Simulation summary

- Sn3PtS4Se2Te2 (P1, No. 1): BEEF-vdW (remark: doubtful: it relaxed to a cell whose proportions differ from the given one's by over 8%) calculated electronic band gap 0.76 eV
- Cs2KRbS2 (P-4m2): MACE-MPA-0 (machine-learned potential) V/N 42.3 Å3/atom
- Sr3BiO (Pm-3m): HSEsol D(E) averaged from about 0.2 eV below to about 0.2 eV above E_F 0.470 states/eV per atom
- h-BN (P6_3/mmc, No. 194), -1.5% uniaxial deformation along [1-100]: rVV10 calculated minimum direct band gap 4.622 eV; vs measured: BN (hexagonal (layered), P63/mmc): smallest direct gap 6.42 eV (film, 300 K, photocurrent excitation spectroscopy)
- intermetallic ScRhPtAu (Pmmm, No. 47): GGA-PBEsol (remark: without LO-TO splitting) maximum zone-center phonon frequency (no LO-TO splitting) 236 cm-1
- ZnSe (zinc selenide) (Cm, No. 8): GGA-PBEsol (remark: doubtful) mean high-frequency relative permittivity 7.310, orientationally averaged refractive index in the long-wavelength limit 2.704; vs measured: ZnSe (F-43m): refractive index 2.61 (at 600 nm, CVD material); ZnSe (zincblende, F-43m): electronic permittivity 6.1
- ZnPb4Se2Te3 (I-4m2, No. 119), at the lattice parameters of ZnHg4Se2Te3: GGA-PBEsol D(E) averaged from about 0.2 eV below to about 0.2 eV above E_F 0.178 states/eV per atom
- Na2LiTlI4 (Cmmm): DD-r2SCANH calculated electronic band gap 4.50 eV